Calculated properties

## ordered Ga0.75Al0.25N in Pm
r2SCAN results
κ_L along a at 300 K (BTE, r2SCAN): 126.54 W/m-K
b-axis lattice thermal conductivity at 300 K from the Boltzmann transport equation with r2SCAN: 164.85 W/m-K
c-axis lattice thermal conductivity at 300 K from the Boltzmann transport equation with r2SCAN: 132.27 W/m-K
Λ at κ_cum/κ_L = 0.5 (r2SCAN phonon BTE, 300 K): 606.0 nm
mean κ_lat at 300 K with no phonon–isotope scattering (r2SCAN phonon BTE): 152.21 W/m-K
r2SCAN BTE 4ph share of heat-carrying phonon scattering at T = 300 K: 3.0 %

## NiVTe2 in P-3m1, (10-11) facet
r2SCAN results
surface energy γ: 0.4 J/m2

## MnN (manganese mononitride) in F-43m, gap: HSE06, wavelength: 193, period: 100, width: 30, height: 150
r2SCAN, with independent particles results
n (film, λ = 193 nm): 1.79
film extinction coefficient at 193 nm: 1.63

## Y3Au4Zn2 in Amm2, (120) surface
r2SCAN+rVV10 results
surface energy γ: 1.4 J/m2

## Rh2InAs in P2_1/c
r2SCAN results
ρ_ph(300 K) along the most conductive axis: 20.18 μΩ-cm

## PbBi2Se4 in R-3m, wavelength: 1000, thickness: 2500, diameter: 13, bias: 5, gap: HSE06, bands: semilocal
HSE06, with r2SCAN's spin-orbit correction results
theoretical bandgap of the photodiode absorber: 0.27 eV

## Cu2CdGeTe2S2 in C2
r2SCAN results
average volume per atom: 24 Å³/atom

## Li2MgGeTe4 in I-42m
r2SCAN with independent particles and HSE06's gap, where absorption reaches 1 per μm results
remark: by direct transitions alone, 0.30 eV above the indirect gap
photon energy at α = 1 × 10⁴ cm⁻¹: 1.98 eV

## CuCdAlS3 in C2221, (110) surface
r2SCAN results
surface energy γ: 0.5 J/m2

## FeIn2S4 (iron thioindate) in P-3m1
r2SCAN+rVV10 results
Λ at κ_cum/κ_L = 0.5 (r2SCAN phonon BTE, 300 K): 17.2 nm
r2SCAN BTE 4ph share of heat-carrying phonon scattering at T = 300 K: 11.1 %

## ordered Cd0.25Zn0.75Se in I-42m, temperature: 300
r2SCAN results
c-axis lattice thermal conductivity at 300 K from the Boltzmann transport equation with r2SCAN: 7.94 W/m-K
r2SCAN gain in phonon thermal conductivity at 300 K with all elements monoisotopic: 2.7 %

## Ba2Bi2O5 in P2_1/c
r2SCAN+rVV10 results
crystallographic density D_x: 7.79 g cm⁻³
E_compound − E_competing phases: -37 meV/atom
atomisation energy per atom: 4.80 eV per atom

## LaMg2Ni9 in R-3m
r2SCAN results
G: 65 GPa
E: 169 GPa

## CaLaMnSbO6 in Pc
HSE06 results
theoretical minimum direct band gap: 3.17 eV

## BaFe2Al9 in P6/mmm, (11-21) facet
r2SCAN results
WF: 3.9 eV

## Mn5Ir in Cmmm
r2SCAN results
a* − b*: -1.2

## Co4InO8 in F-43m
r2SCAN+U results
remark: without scattering by spins
a-axis lattice thermal conductivity κ_lat at 300 K (r2SCAN+U, phonon BTE): 18.23 W/m-K
b-axis lattice thermal conductivity κ_l at T = 300 K from Boltzmann transport theory at the r²SCAN+U level: 17.41 W/m-K
r²SCAN+U Boltzmann transport lattice thermal conductivity κ_lat along [001] at 300 K: 17.84 W/m-K
lattice thermal conductivity along the most conductive direction at 300 K (BTE, r2SCAN+U): 18.68 W/m-K
r2SCAN+U BTE mean phonon thermal conductivity at 300 K neglecting phonon-isotope scattering: 17.99 W/m-K

## HfCoGe in Pnma
r2SCAN results
crystallographic density D_x: 11.35 g cm⁻³
E_compound − E_competing phases: -75 meV/atom
atomisation energy per atom: 5.62 eV per atom
density of states at the Fermi level: 0.41 per eV per atom

## BaCu in Cmcm
r2SCAN+rVV10 results
plasma energy along the a direction: 3.15 eV
plasma frequency for light polarized along b: 3.14 eV
intraband plasma frequency for c-axis polarisation: 3.84 eV
maximum directional plasma frequency ω_p,max: 3.84 eV

## Sc3S4 in C2/m
r2SCAN+rVV10 results
bulk modulus: 88 GPa

## Zr2PS in R3m
r2SCAN results
crystallographic density D_x: 5.53 g cm⁻³
E_compound − E_competing phases: 100 meV/atom
atomisation energy per atom: 6.04 eV per atom
density of states at the Fermi level: 0.68 per eV per atom

## Lu2Ru2O7 in Fd-3m, bands: r2scan, kelvin: 600
r2SCAN+DMFT on the frontier bands at 600 K results
instantaneous m_loc along one axis (DMFT, frontier bands): 1.97 μB

## LiPbInO4 in Imma, (011) surface
r2SCAN results
surface energy γ: 1.1 J/m2

## Cr2GaC MAX phase in P63/mmc
PBEsol results
bulk modulus: 194 GPa
observed: bulk modulus 188 GPa (powder, synchrotron XRD in a diamond anvil cell to 50 GPa)